Relaxed structures from a DFT study of Cr on Pb's site in Pb2ZrTiO6 (R3m)

They can include metastable forms and reference structures, such as a clean host or a free molecule. Learned potentials proposed many of the starting structures, and made any amorphous part.

A periodic cell (CrO36Pb11Ti6Zr6, charge +4), relaxed in r2SCAN with forces of up to 0.37 eV/Å left:
60
Lattice="5.7339 -6.621 -4.7477 -2.867 8.2762 -4.7477 5.7339 6.621 4.7477" pbc="T T T"
O 4.076 2.342 -7.767
Ti 2.844 1.744 -6.132
O 4.266 0.722 -5.473
O 1.416 5.712 -5.253
O 7.127 5.675 -5.213
O 4.276 5.775 -5.237
O 2.851 3.216 -5.132
O 5.728 -1.907 -5.049
Pb 5.709 3.371 -4.75
Cr 5.787 -5.572 -4.418
Zr 5.689 -0.026 -3.976
Zr 8.587 4.748 -4.017
Zr 2.881 4.939 -3.834
O 7.419 8.945 -3.004
O 5.695 1.735 -2.878
O 2.83 6.726 -2.881
O 7.168 -0.855 -2.794
O 4.188 -0.846 -2.804
O 4.395 4.148 -2.757
O 7.076 4.175 -2.772
O 1.299 4.168 -2.715
O 4.259 9.004 -2.68
Pb 0.183 6.732 -2.615
O 1.428 8.99 -2.624
Pb 5.855 -2.965 -2.524
Pb 8.411 1.417 -2.48
Pb 3.06 1.469 -2.383
Pb 5.632 6.472 -2.44
Ti -0.083 3.448 -1.675
Ti 5.766 3.327 -1.451
Ti 2.897 8.185 -1.481
Ti 2.887 -1.662 -1.424
Ti 8.679 -1.691 -1.431
O 7.18 7.381 -0.642
O 3.03 -0.075 -0.462
O 8.425 -0.063 -0.507
O 4.288 2.456 -0.5
O 7.218 2.452 -0.526
O 4.266 7.232 -0.545
O 1.463 7.251 -0.55
O 4.37 12.248 -0.464
O 1.257 2.106 -0.356
O 5.779 4.88 -0.423
O 10.263 2.113 -0.325
O 2.923 9.709 -0.284
Pb 5.84 -0.147 -0.168
Pb 5.767 10.012 -0.22
Pb 8.521 4.926 -0.026
Pb 2.873 5.019 -0.044
Zr 8.508 1.585 0.918
Zr 3.035 1.663 0.948
Zr 5.716 6.706 0.951
O 5.64 8.49 1.826
O 8.582 3.339 1.908
O 4.196 5.696 1.925
O 7.21 5.68 1.934
O 2.746 3.368 1.958
Pb 5.87 3.626 2.19
O 4.263 10.882 2.172
O 5.76 6.388 4.209

A periodic cell (CrO36Pb11Ti6Zr6, charge +2, atomic moments summing to 1.8 μB), relaxed in r2SCAN with forces of up to 0.26 eV/Å left:
60
Lattice="5.7339 -6.621 -4.7477 -2.867 8.2762 -4.7477 5.7339 6.621 4.7477" pbc="T T T"
O 3.171 0.369 -8.11
O 1.906 2.524 -7.846
O 4.401 2.535 -7.432
Ti 2.809 1.685 -6.151
O 4.238 0.681 -5.405
O 7.034 5.647 -5.293
O 4.216 5.808 -5.33
O 1.318 5.793 -5.152
O 5.77 -1.807 -5.139
O 2.866 3.212 -5.144
Pb 5.717 3.431 -4.831
Cr -2.186 8.659 -4.108
Zr 8.574 5.039 -4.017
Zr 5.598 0.028 -3.865
Zr 2.794 4.923 -3.851
O 5.783 1.818 -2.929
O 4.516 4.247 -2.906
O -1.226 4.313 -2.87
O 2.999 6.738 -2.872
O 7.127 -0.846 -2.832
O 7.244 4.138 -2.77
O 1.634 9.128 -2.785
O 4.385 9.167 -2.757
Pb 5.905 -3.098 -2.563
O 4.189 -0.779 -2.648
Pb 8.387 1.71 -2.576
Pb -0.031 6.576 -2.55
Pb 2.492 1.602 -2.501
O 1.547 4.001 -2.538
Pb 5.555 6.505 -2.508
Ti -0.177 3.347 -1.57
Ti 2.852 -1.676 -1.462
Ti 8.665 -1.658 -1.532
Ti 5.719 3.309 -1.532
Ti 2.847 8.237 -1.482
O 4.198 2.512 -0.666
O 9.805 2.601 -0.729
O 4.32 12.162 -0.724
O 4.312 7.383 -0.569
O 7.166 7.43 -0.622
O 8.469 -0.052 -0.504
O 7.062 2.435 -0.516
O 5.781 4.936 -0.515
O 1.474 7.369 -0.546
O 1 1.914 -0.363
O 2.963 9.827 -0.403
O 2.463 -0.153 -0.186
Pb 6.015 -0.134 -0.161
Pb 5.535 9.869 -0.208
Pb 8.456 4.895 -0.117
Pb 2.675 5.086 -0.128
Zr 8.771 1.596 0.802
Zr 3.15 1.717 0.85
Zr 5.64 6.571 0.907
O 2.686 3.414 1.813
O 8.59 3.428 1.804
O 5.74 8.429 1.796
O 4.127 5.757 1.931
O 7.221 5.806 1.926
Pb 6.078 3.169 2.087

A periodic cell (CrO36Pb11Ti6Zr6, atomic moments summing to 3.4 μB), relaxed in r2SCAN with forces of up to 0.25 eV/Å left:
60
Lattice="5.7339 -6.621 -4.7477 -2.867 8.2762 -4.7477 5.7339 6.621 4.7477" pbc="T T T"
O 4.127 2.46 -7.693
Ti 2.881 1.688 -6.279
O 5.797 -1.648 -5.319
O 4.312 0.854 -5.313
O 2.888 3.297 -5.308
O 7.057 5.699 -5.266
O 1.352 5.818 -5.259
O 4.256 5.805 -5.337
Pb 0.03 3.34 -4.803
Pb 5.735 3.315 -4.816
Cr -1.797 7.635 -4.297
Zr 5.677 0.016 -3.917
Zr 8.575 4.914 -3.889
Zr 2.935 4.974 -3.916
O 4.168 -0.886 -2.863
O 7.179 -0.921 -2.885
O 5.845 1.719 -2.859
O 0.134 1.768 -2.867
O 4.395 4.023 -2.878
O 1.376 4.148 -2.886
O 8.574 6.721 -2.912
O 4.188 9.046 -2.922
O 7.123 4.033 -2.823
O 2.84 6.698 -2.843
O 1.464 9.02 -2.826
O 7.066 8.978 -2.65
Pb 5.955 -3.248 -2.53
Pb 2.675 1.715 -2.472
Pb 8.395 1.687 -2.456
Pb 5.835 6.804 -2.48
Pb 0.304 6.51 -2.439
Ti 2.946 -1.692 -1.609
Ti 8.669 -1.635 -1.483
Ti -0.046 3.279 -1.492
Ti 5.69 3.333 -1.489
Ti 2.912 8.317 -1.531
O 2.651 0.007 -0.573
O 1.491 2.62 -0.577
O 4.381 7.52 -0.582
O 2.913 9.947 -0.58
O 8.467 -0.006 -0.539
O 4.315 2.438 -0.54
O 7.138 2.459 -0.538
O 10.045 2.528 -0.503
O 5.744 4.932 -0.527
O 7.255 7.322 -0.525
O 1.512 7.431 -0.521
O 4.197 12.548 -0.537
Pb 8.453 5.11 -0.165
Pb 5.879 0.065 -0.098
Pb 2.739 4.95 -0.078
Zr 2.916 1.67 0.849
Zr 8.715 1.655 0.859
Zr 5.658 6.625 0.886
O 7.192 5.678 1.817
O 2.728 3.386 1.894
O 4.179 5.713 1.915
O 4.39 10.689 1.871
O 8.452 3.357 1.977
Pb 5.878 3.408 2.235

A periodic cell (CrO36Pb11Ti6Zr6, charge -2), relaxed in r2SCAN with forces of up to 0.20 eV/Å left:
60
Lattice="5.7339 -6.621 -4.7477 -2.867 8.2762 -4.7477 5.7339 6.621 4.7477" pbc="T T T"
O 4.009 2.553 -7.645
Ti 2.895 1.714 -6.338
O 4.331 0.794 -5.373
O 4.237 5.759 -5.358
O 1.342 5.74 -5.252
O 7.016 5.683 -5.258
O 5.798 -1.781 -5.159
O 2.769 3.216 -5.163
Pb 0.214 3.298 -4.917
Pb 5.864 3.428 -4.803
Cr -1.606 7.557 -4.207
Zr 5.658 0.049 -3.941
Zr 2.919 4.996 -3.916
Zr 8.698 4.984 -3.913
O 8.56 6.829 -2.971
O 4.245 -0.928 -2.852
O 7.158 -0.905 -2.862
O 4.407 4.069 -2.871
O 7.138 4.099 -2.874
O 2.911 6.764 -2.869
O 4.111 9.187 -2.939
O 5.813 1.735 -2.849
O 1.446 4.076 -2.831
O 1.433 9.092 -2.768
Pb 5.77 -3.027 -2.566
O 6.983 9.018 -2.576
Pb 8.409 1.607 -2.484
Pb 2.678 1.814 -2.547
Pb 0.216 6.505 -2.51
Pb 5.897 6.71 -2.439
Ti 2.795 -1.667 -1.544
Ti 8.662 -1.669 -1.521
Ti -0.045 3.269 -1.499
Ti 5.687 3.316 -1.495
Ti 2.907 8.266 -1.487
O 4.116 12.508 -0.667
O 10.054 2.429 -0.559
O 1.515 2.549 -0.609
O 7.151 2.468 -0.582
O 4.416 7.538 -0.607
O 2.895 9.97 -0.57
O 2.74 -0.028 -0.508
O 8.411 -0.026 -0.535
O 4.33 2.467 -0.517
O 5.742 4.934 -0.519
O 7.233 7.277 -0.543
O 1.595 7.479 -0.404
Pb 5.852 0.082 -0.082
Pb 2.69 4.874 -0.071
Pb 8.492 5.056 -0.085
Zr 8.706 1.637 0.831
Zr 2.797 1.592 0.855
Zr 5.684 6.606 0.891
O 7.268 5.77 1.828
O 5.856 8.397 1.836
O 2.782 3.43 1.852
O 8.495 3.375 1.861
O 4.155 5.805 1.941
O 4.441 10.797 1.951
Pb 5.788 3.114 2.167

A periodic cell (CrO36Pb11Ti6Zr6, charge -2, atomic moments summing to 3.3 μB), relaxed in r2SCAN with forces of up to 0.12 eV/Å left:
60
Lattice="5.7339 -6.621 -4.7477 -2.867 8.2762 -4.7477 5.7339 6.621 4.7477" pbc="T T T"
O 3.96 2.444 -7.806
Ti 2.849 1.686 -6.257
O 4.274 0.739 -5.387
O 7.152 5.58 -5.415
O 1.512 5.767 -5.362
O 5.828 -1.671 -5.259
O 2.973 3.262 -5.217
O 4.391 5.815 -5.215
Pb 2.894 -1.532 -4.839
Pb 5.797 3.373 -4.818
Cr 8.1 8.522 -4.395
Zr 5.794 -0.001 -3.899
Zr 2.894 4.971 -3.918
Zr 8.623 5.039 -3.939
O 8.323 6.868 -3.082
O 4.278 -0.852 -2.877
O 5.73 1.773 -2.908
O 1.269 4.201 -2.933
O 7 4.231 -2.911
O 2.731 6.751 -2.878
O 4.136 9.088 -2.856
O 7.303 -0.776 -2.762
O 4.301 4.108 -2.753
O 1.441 9.161 -2.801
Pb 5.478 -3.318 -2.543
Pb 3.015 1.682 -2.463
Pb 5.825 6.517 -2.456
O 7.083 9.25 -2.536
Pb 8.782 1.564 -2.423
Pb 0.126 6.48 -2.447
Ti 2.793 -1.668 -1.551
Ti 8.617 -1.671 -1.501
Ti 0.041 3.246 -1.534
Ti 5.775 3.29 -1.529
Ti 2.899 8.249 -1.489
O 7.322 2.477 -0.612
O 1.637 2.58 -0.644
O 1.431 7.44 -0.569
O 7.219 7.352 -0.559
O 3.054 0.008 -0.536
O 4.423 2.422 -0.49
O 5.804 4.963 -0.496
O 4.284 7.437 -0.546
O 2.868 9.889 -0.495
O 4.404 12.328 -0.5
O 8.95 -0.092 -0.405
O 10.318 2.154 -0.387
Pb 5.513 -0.026 -0.086
Pb 2.874 4.88 -0.072
Pb 5.684 9.98 -0.082
Zr 2.718 1.577 0.817
Zr 8.505 1.656 0.892
Zr 5.761 6.586 0.881
O 2.893 3.404 1.816
O 8.682 3.457 1.812
O 5.68 8.415 1.812
O 4.244 5.747 1.9
O 7.311 5.832 1.916
O 4.251 10.749 2.01
Pb 5.451 3.13 2.17

A periodic cell (CrO36Pb11Ti6Zr6, charge -4), relaxed in r2SCAN with forces of up to 0.13 eV/Å left:
60
Lattice="5.7339 -6.621 -4.7477 -2.867 8.2762 -4.7477 5.7339 6.621 4.7477" pbc="T T T"
O 4.216 2.49 -7.408
Ti 2.908 1.701 -6.314
O 7.144 5.546 -5.295
O 1.458 5.643 -5.336
O 5.84 -1.659 -5.233
O 4.18 0.674 -5.208
Pb 0.261 3.516 -5.17
O 4.388 5.712 -5.223
Pb 2.885 -1.359 -4.954
O 2.793 3.14 -5.034
O 4.655 -4.278 -4.915
Pb 5.956 3.482 -4.934
O 6.069 8.048 -4.909
Zr 5.81 0.089 -3.926
Zr 2.964 5.013 -3.947
Zr 8.685 5.033 -3.933
O 1.26 4.216 -2.884
O 2.712 6.729 -2.877
O 4.223 9.025 -2.859
O 1.514 9.157 -2.876
O 4.367 -0.995 -2.84
O 7.305 -0.831 -2.788
O 5.487 1.741 -2.811
Pb 8.451 1.74 -2.823
O 6.935 4.22 -2.836
O 8.468 6.673 -2.789
Pb 5.526 -3.094 -2.66
Pb 6.028 6.807 -2.661
O 0.24 1.574 -2.62
Pb 3.005 1.857 -2.613
O 4.167 4.062 -2.611
Pb 0.216 6.407 -2.497
O 7.077 9.059 -2.485
Ti 2.778 -1.639 -1.601
Ti -0.078 3.164 -1.589
Ti 2.958 8.288 -1.586
Ti 8.688 -1.551 -1.536
Ti 5.735 3.366 -1.476
O 1.357 7.454 -0.667
O 1.653 2.644 -0.575
O 2.818 9.91 -0.566
O 3.012 -0.091 -0.486
O 4.395 2.348 -0.46
O 7.162 2.433 -0.549
O 7.191 7.24 -0.502
O 4.231 7.458 -0.46
O 4.397 12.359 -0.472
O 5.668 4.841 -0.358
Pb 2.691 4.748 -0.238
Pb 5.536 0.191 -0.142
Zr 8.647 1.646 0.725
Zr 2.73 1.57 0.823
Zr 5.684 6.634 0.834
O 3.013 3.403 1.811
O 7.357 5.684 1.867
O 8.709 3.293 2.003
O 4.236 10.647 2.047
Pb 5.493 3.248 2.135
O 4.52 5.661 2.227
Cr 4.529 7.368 3.31

A periodic cell (CrO36Pb11Ti6Zr6, charge -1, atomic moments summing to 2.5 μB), relaxed in r2SCAN with forces of up to 0.17 eV/Å left:
60
Lattice="5.7339 -6.621 -4.7477 -2.867 8.2762 -4.7477 5.7339 6.621 4.7477" pbc="T T T"
O 4.114 2.479 -7.674
Ti 2.9 1.678 -6.305
O 5.792 -1.644 -5.337
O 4.309 0.866 -5.322
O 2.833 3.303 -5.283
O 7.05 5.698 -5.256
O 1.383 5.781 -5.269
O 4.247 5.809 -5.339
Pb 5.791 3.308 -4.819
Pb 0.129 3.357 -4.828
Cr -1.774 7.628 -4.276
Zr 5.669 0.02 -3.921
Zr 8.601 4.914 -3.885
Zr 2.944 4.96 -3.92
O 4.192 -0.89 -2.909
O 7.176 -0.913 -2.886
O 5.832 1.721 -2.852
O 0.135 1.771 -2.864
O 4.403 4.03 -2.871
O 1.375 4.146 -2.88
O 2.822 6.701 -2.854
O 8.558 6.727 -2.896
O 4.161 9.064 -2.919
O 7.112 4.03 -2.846
O 1.45 9.044 -2.825
O 7.058 8.982 -2.651
Pb 5.89 -3.197 -2.519
Pb 2.682 1.712 -2.463
Pb 8.384 1.663 -2.471
Pb 0.344 6.498 -2.465
Pb 5.872 6.787 -2.453
Ti 2.901 -1.681 -1.566
Ti 8.675 -1.645 -1.5
Ti -0.047 3.276 -1.501
Ti 5.695 3.331 -1.491
Ti 2.92 8.317 -1.538
O 8.455 -0.009 -0.556
O 7.147 2.457 -0.562
O 1.496 2.624 -0.579
O 1.496 7.423 -0.552
O 4.364 7.512 -0.585
O 2.861 9.934 -0.565
O 2.669 0.063 -0.546
O 4.32 2.476 -0.523
O 10.05 2.511 -0.516
O 5.747 4.936 -0.522
O 7.228 7.33 -0.513
O 4.164 12.518 -0.517
Pb 5.854 0.043 -0.08
Pb 2.74 4.953 -0.056
Pb 8.484 5.064 -0.097
Zr 8.705 1.634 0.844
Zr 2.895 1.674 0.846
Zr 5.678 6.637 0.882
O 7.192 5.692 1.843
O 8.452 3.345 1.903
O 2.744 3.408 1.894
O 4.185 5.73 1.912
O 4.389 10.685 1.885
Pb 5.903 3.361 2.225

A periodic cell (CrO36Pb11Ti6Zr6, charge +1, atomic moments summing to 2.7 μB), relaxed in r2SCAN with forces of up to 0.10 eV/Å left:
60
Lattice="5.7339 -6.621 -4.7477 -2.867 8.2762 -4.7477 5.7339 6.621 4.7477" pbc="T T T"
O 3.163 0.299 -7.931
O 1.863 2.488 -7.876
O 4.396 2.488 -7.455
Ti 2.846 1.666 -6.194
O 4.248 0.689 -5.346
O 7.049 5.684 -5.26
O 4.227 5.801 -5.327
O 2.873 3.23 -5.194
O 1.308 5.79 -5.153
O 5.778 -1.787 -5.147
Pb 5.714 3.443 -4.832
Cr -2.268 8.59 -4.228
Zr 8.589 5.049 -3.973
Zr 5.61 0.022 -3.852
Zr 2.792 4.931 -3.881
O 5.783 1.806 -2.907
O 4.51 4.227 -2.914
O -1.208 4.263 -2.884
O 3.002 6.726 -2.871
O 7.155 -0.855 -2.84
O 7.242 4.108 -2.782
O 1.598 9.101 -2.81
O 4.35 9.151 -2.796
O 4.2 -0.82 -2.663
Pb 5.929 -3.151 -2.559
Pb 8.39 1.757 -2.568
O 1.568 3.988 -2.559
Pb -0.111 6.632 -2.556
Pb 2.51 1.659 -2.48
Pb 5.562 6.521 -2.502
Ti 2.846 -1.664 -1.472
Ti 8.674 -1.639 -1.524
Ti -0.105 3.32 -1.518
Ti 5.69 3.3 -1.523
Ti 2.823 8.241 -1.498
O 9.85 2.572 -0.715
O 4.299 12.186 -0.711
O 4.196 2.504 -0.644
O 4.311 7.394 -0.574
O 7.177 7.426 -0.643
O 8.454 -0.04 -0.512
O 7.068 2.443 -0.526
O 5.764 4.941 -0.534
O 1.477 7.377 -0.53
O 1.122 2.075 -0.373
O 2.96 9.836 -0.44
O 2.427 -0.165 -0.273
Pb 5.531 9.882 -0.175
Pb 5.995 -0.095 -0.124
Pb 8.465 4.922 -0.098
Pb 2.678 5.102 -0.128
Zr 8.764 1.603 0.801
Zr 3.048 1.727 0.868
Zr 5.651 6.581 0.889
O 8.574 3.409 1.811
O 5.769 8.411 1.801
O 2.723 3.432 1.852
O 4.159 5.766 1.949
O 7.225 5.771 1.883
Pb 6.05 3.161 2.117

A periodic cell (CrO36Pb11Ti6Zr6, charge +3, atomic moments summing to 0.9 μB), relaxed in r2SCAN with forces of up to 0.28 eV/Å left:
60
Lattice="5.7339 -6.621 -4.7477 -2.867 8.2762 -4.7477 5.7339 6.621 4.7477" pbc="T T T"
O 4.098 2.321 -7.743
Ti 2.858 1.755 -6.144
O 4.268 0.726 -5.451
O 1.415 5.718 -5.242
O 7.115 5.669 -5.206
O 4.277 5.766 -5.247
O 5.727 -1.83 -5.119
O 2.844 3.224 -5.144
Pb 0.058 3.354 -4.828
Pb 5.736 3.409 -4.761
Cr 5.75 -5.649 -4.407
Zr 8.617 4.744 -4.003
Zr 5.69 0.028 -3.925
Zr 2.877 4.941 -3.827
O 7.389 8.923 -2.99
O 5.74 1.767 -2.866
O 2.825 6.709 -2.86
O 4.214 -0.891 -2.815
O 7.162 -0.879 -2.81
O 4.417 4.153 -2.782
O 7.097 4.21 -2.762
O 1.355 4.082 -2.712
O 1.414 8.969 -2.673
O 4.21 9.019 -2.737
Pb 5.845 -2.954 -2.518
Pb 0.172 6.728 -2.546
Pb 8.51 1.46 -2.425
Pb 5.658 6.469 -2.444
Pb 2.889 1.514 -2.34
Ti -0.042 3.389 -1.563
Ti 5.75 3.308 -1.459
Ti 2.893 8.197 -1.491
Ti 2.894 -1.668 -1.422
Ti 8.674 -1.691 -1.427
O 7.202 7.353 -0.658
O 4.272 7.277 -0.553
O 3.009 -0.064 -0.497
O 8.422 -0.056 -0.519
O 4.273 2.459 -0.516
O 7.201 2.452 -0.523
O 1.456 7.274 -0.548
O 4.358 12.263 -0.477
O 1.259 2.183 -0.394
O 10.227 2.179 -0.378
O 5.757 4.888 -0.446
O 2.876 9.734 -0.323
Pb 5.814 -0.086 -0.109
Pb 8.548 4.937 -0.026
Pb 2.855 5.027 -0.031
Zr 8.535 1.601 0.918
Zr 2.976 1.667 0.935
Zr 5.719 6.66 0.925
O 5.704 8.433 1.812
O 8.56 3.343 1.908
O 4.182 5.702 1.917
O 7.229 5.675 1.912
O 2.757 3.369 1.962
O 4.311 10.775 2.099
Pb 5.895 3.587 2.207
O 5.74 6.34 4.187

A periodic cell (CrO36Pb11Ti6Zr6, charge +4), relaxed in r2SCAN with forces of up to 0.14 eV/Å left:
60
Lattice="5.7339 -6.621 -4.7477 -2.867 8.2762 -4.7477 5.7339 6.621 4.7477" pbc="T T T"
O 4.21 2.44 -7.578
Ti 2.861 1.631 -6.203
O 5.451 -1.702 -5.269
O 4.312 0.87 -5.274
O 2.758 3.315 -5.333
O 4.379 5.587 -5.343
O 7.169 5.892 -5.312
O 1.565 6.037 -5.288
Pb 5.614 3.515 -4.943
Pb 3.014 8.037 -4.608
Zr 5.874 -0.078 -4.136
Zr 8.557 5.027 -3.916
Zr 2.823 4.793 -3.844
O 3.081 6.679 -2.953
O 1.531 8.934 -3
O 7.15 -1.058 -2.906
O 4.384 3.991 -2.87
O 7.04 4.093 -2.858
O 7.158 8.94 -2.919
O 4.188 9.067 -2.879
O 3.076 -3.174 -2.806
O 4.167 -0.495 -2.777
O 1.211 4.236 -2.783
O 8.695 6.658 -2.762
Pb -0.124 6.603 -2.655
O 5.62 1.53 -2.644
Pb 8.759 1.796 -2.555
Pb 5.716 -3.31 -2.465
Pb 5.724 6.854 -2.519
Cr 4.309 0.882 -1.71
Ti 2.798 -1.787 -1.555
Ti 8.535 -1.611 -1.564
Ti 5.828 3.504 -1.556
Ti 0.079 3.256 -1.51
Ti 2.885 8.356 -1.493
O 3.036 0.144 -0.715
O 4.249 2.317 -0.738
O 10.015 2.272 -0.596
O 1.513 7.339 -0.617
O 2.789 9.961 -0.604
O 8.186 -0.082 -0.477
O 7.138 2.625 -0.514
O 5.58 4.941 -0.456
O 7.199 7.348 -0.53
O 4.317 7.532 -0.545
O 1.33 2.547 -0.392
O 4.442 12.39 -0.421
Pb 8.626 5.102 -0.286
Pb 11.364 0.136 -0.052
Pb 3.042 5.089 -0.115
Pb 5.632 9.899 -0.035
Zr 8.554 1.752 0.82
Zr 2.782 1.678 0.881
Zr 5.837 6.662 0.948
O 3.097 3.373 1.871
O 4.155 5.869 1.924
O 5.696 8.41 1.907
O 4.212 10.597 1.888
O 7.221 5.634 1.979
Pb 5.554 3.382 2.214

A periodic cell (CrO36Pb11Ti6Zr6, charge +2, atomic moments summing to 1.8 μB), relaxed in r2SCAN with forces of up to 0.19 eV/Å left:
60
Lattice="5.7339 -6.621 -4.7477 -2.867 8.2762 -4.7477 5.7339 6.621 4.7477" pbc="T T T"
O 4.134 2.473 -7.64
Ti 2.895 1.645 -6.272
O 5.731 -1.646 -5.353
O 2.601 3.37 -5.419
O 7.232 5.939 -5.28
O 4.514 -4.196 -5.151
O 4.255 0.89 -5.24
O 4.376 5.741 -5.166
O 1.476 6.033 -5.246
Pb 0.092 3.333 -4.953
Pb 2.895 -1.481 -4.937
Pb 5.927 3.119 -4.886
Pb 2.834 8.149 -4.817
Zr 5.727 -0.033 -3.9
Zr 2.847 4.87 -3.898
Zr 8.607 4.983 -3.913
O 4.233 -0.99 -2.95
O 1.121 4.293 -3.016
O 6.851 4.235 -2.938
O 1.452 8.877 -2.886
O 7.149 8.908 -2.907
O 7.264 -0.896 -2.821
O 5.932 1.714 -2.837
O 0.235 1.769 -2.791
O 2.917 6.586 -2.775
O 8.581 6.665 -2.799
O 4.182 9.066 -2.833
O 3.021 -3.324 -2.653
O 3.819 3.411 -2.705
Pb 5.568 -3.297 -2.554
Pb 8.496 1.453 -2.55
Pb 0.183 6.542 -2.531
Pb 5.851 6.685 -2.521
Cr 3.026 2.07 -1.716
Ti 2.875 -1.644 -1.606
Ti -0.139 3.344 -1.623
Ti 8.547 -1.699 -1.465
Ti 5.847 3.328 -1.523
Ti 2.939 8.281 -1.512
O 2.918 0.365 -0.984
O 1.783 2.732 -0.712
O 8.562 0.037 -0.574
O 5.571 4.945 -0.625
O 7.186 7.358 -0.58
O 4.355 2.4 -0.483
O 7.246 2.648 -0.538
O 1.447 7.441 -0.537
O 4.289 7.521 -0.457
O 2.683 9.929 -0.543
O 4.373 12.474 -0.479
Pb 11.312 -0.013 -0.106
Pb 2.984 5.129 -0.081
Zr 8.569 1.667 0.867
Zr 5.809 6.703 0.894
Zr 2.878 1.648 1.034
O 7.209 5.519 1.805
O 4.273 5.777 1.893
O 2.976 3.368 2.001
O 4.195 10.572 2
Pb 5.689 3.525 2.239

A periodic cell (CrO36Pb11Ti6Zr6, atomic moments summing to 3.4 μB), relaxed in r2SCAN with forces of up to 0.29 eV/Å left:
60
Lattice="5.7339 -6.621 -4.7477 -2.867 8.2762 -4.7477 5.7339 6.621 4.7477" pbc="T T T"
O 4.317 2.358 -7.622
Ti 2.827 1.617 -6.24
O 4.323 0.839 -5.355
O 5.556 -1.675 -5.265
O 2.957 3.331 -5.33
O 1.473 5.846 -5.308
O 4.354 5.8 -5.281
O 7.2 5.812 -5.337
Pb 2.995 -1.64 -4.857
Pb 5.532 3.337 -4.842
Pb 3.025 8.133 -4.734
Zr 5.838 -0.033 -3.989
Zr 2.766 4.874 -3.857
Zr 8.521 4.992 -3.885
O 3.043 -3.185 -2.871
O 7.245 -0.914 -2.857
O 4.166 -0.7 -2.882
O 5.561 1.731 -2.871
O 4.415 4.203 -2.904
O 2.99 6.676 -2.871
O 8.636 6.724 -2.856
O 1.536 8.995 -2.908
O 7.341 9.138 -2.877
O 7.068 4.049 -2.839
O 1.264 4.113 -2.8
O 4.275 9.033 -2.827
Pb 5.666 -3.356 -2.458
Pb 8.788 1.749 -2.49
Pb 5.51 6.536 -2.496
Pb -0.105 6.791 -2.542
Cr 3.951 1.028 -1.94
Ti 2.817 -1.702 -1.524
Ti 8.58 -1.631 -1.515
Ti 0.064 3.3 -1.488
Ti 5.784 3.341 -1.524
Ti 2.857 8.32 -1.511
O 2.834 0.025 -0.628
O 4.237 2.502 -0.637
O 9.965 2.484 -0.588
O 1.442 7.43 -0.589
O 2.9 9.922 -0.563
O 8.597 -0.005 -0.532
O 7.104 2.513 -0.499
O 5.617 4.962 -0.547
O 7.198 7.449 -0.519
O 4.289 7.455 -0.534
O 4.37 12.366 -0.508
O 1.268 2.51 -0.364
Pb 0.009 0.09 -0.063
Pb 3.016 4.986 -0.084
Pb 5.569 9.932 -0.035
Zr 2.878 1.684 0.816
Zr 8.613 1.67 0.86
Zr 5.827 6.646 0.889
O 2.987 3.396 1.879
O 7.175 5.575 1.909
O 4.237 5.747 1.855
O 5.611 8.362 1.924
O 4.272 10.642 1.853
Pb 5.611 3.429 2.258

A periodic cell (CrO36Pb11Ti6Zr6, charge +1, atomic moments summing to 2.6 μB), relaxed in r2SCAN:
60
Lattice="5.7339 -6.621 -4.7477 -2.867 8.2762 -4.7477 5.7339 6.621 4.7477" pbc="T T T"
O 4.32 2.351 -7.602
Ti 2.821 1.61 -6.24
O 4.304 0.814 -5.347
O 2.952 3.321 -5.312
O 4.367 5.776 -5.287
O 7.208 5.808 -5.342
O 1.467 5.854 -5.3
O 5.529 -1.688 -5.211
Pb 2.988 -1.695 -4.916
Pb 5.493 3.348 -4.865
Pb 3.011 8.143 -4.736
Zr 5.86 -0.017 -3.997
Zr 8.531 4.984 -3.894
Zr 2.775 4.887 -3.846
O 3.085 -3.142 -2.892
O 7.254 -0.895 -2.853
O 5.481 1.74 -2.905
O 4.403 4.189 -2.877
O 2.999 6.692 -2.887
O 8.623 6.715 -2.854
O 1.548 9.004 -2.905
O 7.339 9.145 -2.869
O 4.201 -0.577 -2.754
O 7.081 4.033 -2.821
O 1.272 4.13 -2.774
O 4.289 9.033 -2.814
Pb -0.148 6.753 -2.553
Pb 5.676 -3.365 -2.457
Pb 8.815 1.725 -2.508
Pb 5.496 6.585 -2.505
Cr 3.837 1.088 -2.031
Ti 5.821 3.354 -1.55
Ti 2.809 -1.714 -1.517
Ti 8.582 -1.624 -1.507
Ti 0.076 3.294 -1.478
Ti 2.861 8.337 -1.518
O 2.816 0.075 -0.684
O 4.267 2.307 -0.713
O 9.963 2.478 -0.595
O 1.45 7.416 -0.589
O 2.908 9.919 -0.553
O 8.616 -0.017 -0.502
O 7.116 2.508 -0.502
O 5.601 4.906 -0.517
O 4.281 7.423 -0.538
O 7.182 7.447 -0.529
O 4.374 12.384 -0.492
O 1.293 2.515 -0.373
Pb -0.01 0.076 -0.063
Pb 3.016 5.057 -0.068
Pb 5.583 9.925 -0.014
Zr 2.853 1.664 0.845
Zr 8.612 1.673 0.867
Zr 5.835 6.641 0.89
O 3.028 3.395 1.856
O 7.204 5.596 1.898
O 4.243 5.766 1.877
O 5.634 8.366 1.927
O 4.283 10.664 1.874
Pb 5.587 3.423 2.225
